Simulation summary

Bi1 Cs1 Pt1 in P2₁3, #198 | r²SCAN | formation energy: -0.39 eV per atom
cotunnite-type CaCl₂ | r²SCAN+rVV10 | formation energy: -2.78 eV per atom; vs measured: CaCl2 (Pnnm): formation enthalpy = -795.4 kJ/mol, or -2.748 eV/atom (quoted from a thermochemical compilation)
ordered Na₀.₈Li₀.₂F in I4/mmm, #139 | GGA-PBE | formation energy: -2.72 eV per atom
Ag1 Nd1 Pb1 in P6₃mc, #186 | GGA-PBE | formation energy: -0.46 eV per atom
RbFeO2 in Pna21 | r²SCAN+U | formation energy: -1.78 eV per atom
Ca2 In1 Se4 Y1 in Cmmm, #65 | r²SCAN+rVV10 | formation energy: -1.89 eV per atom
Br4 Hf3 S2 Te2 in P2/m, #10 | r²SCAN+rVV10 | formation energy: -1.44 eV per atom
B1 Ir3 Y1 in Pm3̄m, #221 | r²SCAN | formation energy: -0.69 eV per atom
NaAu4In4 in I4/m | r²SCAN | formation energy: -0.24 eV per atom
Cu1 Ga3 Sc2 in Pmm2, #25 | r²SCAN | formation energy: -0.60 eV per atom
As1 Pt1 U1 in P3̄m1, #164 | r²SCAN | formation energy: -1.01 eV per atom
Al1 F5 K1 Tl1 in P6̄m2, #187 | r²SCAN | formation energy: -3.17 eV per atom